DFT results

As measured, Ti3AlC2 (P63/mmc) has a bulk modulus of 156 GPa (MAX phase). With AM05, we obtain for Ti3AlC2 (P63/mmc) a B0 of 169 GPa.
Measurements on Y2O3 (Ia-3) find a bulk modulus of 145 GPa. Calculations on cubic yttrium oxide (No. 206) with PBE0 yield a B0 of 149 GPa.
Experiment gives BaClF (P4/nmm) a bulk modulus of 45 GPa (powder, high-pressure X-ray diffraction). With HSE06+D3, we obtain for matlockite-type barium fluorochloride a B0 of 49 GPa.
In experiments on CsF (Fm-3m), the bulk modulus is 25 GPa (295 K, average of room-temperature measurements in Landolt-Börnstein). Calculations on rock salt cesium fluoride (No. 225) with optB88-vdW yield a B0 of 27 GPa.